* Zn2NF (space group Pmc21): r²SCAN minimum direct band gap in r2SCAN (starting point of the model) 1.61 eV
* c-Na3PS4: r²SCAN minimum direct band gap in r2SCAN (starting point of the model) 2.54 eV; vs expt.: Na3PS4 (P-421c): band gap = 4.05 eV (powder, UV-vis diffuse reflectance)
* tetragonal Mg4SbS2Br (space group I-42m, No. 121): r²SCAN minimum direct band gap in r2SCAN (starting point of the model) 1.84 eV
* AcInN2 (space group P63/mmc): r²SCAN minimum direct band gap in r2SCAN (starting point of the model) 0.73 eV
* tetragonal CuGaGeSiAs4 (space group I-4, No. 82): r²SCAN minimum direct band gap in r2SCAN (starting point of the model) 0.64 eV
* rhombohedral calcium tin selenide CaSnSe2 (space group R-3m, No. 166): r²SCAN minimum direct band gap in r2SCAN (starting point of the model) 1.25 eV
* hexagonal sodium silver magnesium telluride Na2Ag2MgTe3 (space group P63mc, No. 186): r²SCAN minimum direct band gap in r2SCAN (starting point of the model) 0.98 eV